Simulation summary

* MgCdO2 [I-42d]: DSH theoretical lowest direct band-gap energy E_dir 3.608 eV
* HfZrSnSe6 [P312]: HSE06+D3(BJ) formation energy from the elements -1.1 eV per atom
* H₆NaRb₅ [P6̄2m]: DFT-PBEsol low-frequency dielectric constant 15
* ZnGeSe2 [R3m]: rev-vdW-DF2 average volume per atom 24 A^3/atom
* CuO₃Sr₂ [Immm], +1% uniaxial strain along [001]: DFT-HSE06 (remark: without LO-TO splitting) ω_max(Γ) 528 cm-1
* CNH₆F [R3m]: DD-r2SCANH theoretical lowest direct band-gap energy E_dir 11.76 eV
* GeNb₃V₂ [Cmmm]: DFT-r2SCAN N(E) within ~0.4 eV of E_F 0.977 states/eV per atom, highest Γ-point phonon frequency of the simulation cell 277.8 cm-1, mixing energy relative to V₅Ge and Nb₅Ge in the Cmmm structure 49.89 meV per atom
* AgLaYZn [F4̄3m]: DFT-PBEsol K_0 62 GPa
* Ag2ZrTeO6 [R3]: r2SCAN+D3(BJ)-ATM average volume per atom 14 A^3/atom
* Hf2AlSi2 [Immm]: DFT-HSE06 (remark: without LO-TO splitting) ω_max(Γ) 453 cm-1
* AgMg₂Y [F4̄3m]: DFT (LDA) N(E) within ~0.2 eV of E_F 0.642 states/eV per atom, average band velocity magnitude at E_F 4.120 10⁵ m/s
* Ag₂Cu₃ [C2/m]: MACE-MPA-0 (machine-learned potential) wavenumber of the lowest-lying optical phonon at the Brillouin zone centre (negative if imaginary) 97.80 cm-1
* YbCo2 [Fd-3m], +3% biaxial strain in the (001) plane: DFT (LDA) (remark: doubtful) strain-induced change in total energy 8.338 meV per atom, mean biaxial stress (tension positive) 3.517 GPa
* OV [P4/nmm]: MACE-MPA-0 (machine-learned potential) (remark: doubtful: it relaxed to a cell whose proportions differ from the given one's by over 8%) average volume per atom 11 A^3/atom; vs experiment: OV (Fm-3m): volume 8.74 Å³/atom (diffraction)
* AsCa₂PS₆ [R3]: rVV10 wavenumber of the lowest-lying optical phonon at the Brillouin zone centre (negative if imaginary) 42.06 cm-1
* AlAs: GFN1-xTB (tight binding) average volume per atom 22 A^3/atom; vs experiment: volume 22.67 Å³/atom (diffraction)
* CdMgSSe₂Zn [Cc], +1.5% uniaxial strain along [010], other dimensions held: DFT-r2SCAN (remark: without LO-TO splitting) ω_max(Γ) 329 cm-1
* B₂BaMgO₆Sr [Cm]: DFT-r2SCAN (remark: doubtful) m_h* (harmonic average over directions) 1.407 m0
* V2Ir3In [P4/mmm]: DFT-HSE06 formation energy from the elements -0.5 eV per atom
* SnSiO4 [Cmmm], +3% shear strain between [001] and [010]: DFT-PBEsol wavenumber of the lowest-lying optical phonon at the Brillouin zone centre (negative if imaginary) 135.1 cm-1, orientation-averaged phonon thermal conductivity at room temperature 27.31 W/(m K), Tr(κ_L)/3 at room temperature with zero isotopic mass variance 28.39 W/(m K)
* bct Si [I4/mmm]: MS1 theoretical band gap 0.8 eV; vs experiment: Si (cubic, Fd-3m): band gap 1.11 eV
* Mn2CoIn [F-43m]: PET-OMat-S (machine-learned potential) (remark: not the ground state; without LO-TO splitting) ω_max(Γ) 233 cm-1
* AgBrCl [P2₁/m]: vdW-DF-C09 formation energy from the elements -0.5 eV per atom
* CaCd2Zn2Te5 [R3m], -0.75% uniaxial strain along [0001]: DFT-HSE06 theoretical lowest direct band-gap energy E_dir 1.585 eV, strain-induced change in total energy 0.350 meV per atom, tension-positive uniaxial stress -0.436 GPa
* Hf₂SSeTe₂ [P3m1]: optB88-vdW C33 36.09 GPa, C44 9.65 GPa, ν (Hill average) 0.242
* Ag₂CuIn [F4̄3m]: DFT-PBEsol wavenumber of the lowest-lying optical phonon at the Brillouin zone centre (negative if imaginary) 107.8 cm-1
* ordered Ga₀.₅Al₀.₅N [Cm], +1.5% uniaxial strain along [100]: DFT-HSE06 theoretical lowest direct band-gap energy E_dir 4.192 eV
* Mg2Ge2PBi3 [C2], +4.5% shear strain between [001] and [010]: DFT-HSE06 theoretical band gap 0.2 eV
* AuBrCs₂ [R3m]: DFT-PBEsol effective mass of electrons 0.40 m0
* CaZnSi [Cmcm]: vdW-DF-C09 N(E) within ~0.4 eV of E_F 0.278 states/eV per atom
* MoTi₂ [C2/m]: PBEsol+DMFT largest long-lived d-shell local moment in the paramagnetic state 0.173 Bohr magnetons, max. instantaneous d moment 1.743 Bohr magnetons, mass enhancement factor 1.171
* AlAuNi₂ [P4/mmm]: DFT-r2SCAN phonon resistivity ρ_ph perpendicular to c at room temperature 24.88 uOhm cm, e-ph resistivity at room temperature (I ∥ c) 18.20 uOhm cm, electron-phonon coupling strength λ 0.118, electron mean free path at room temperature 13.37 nm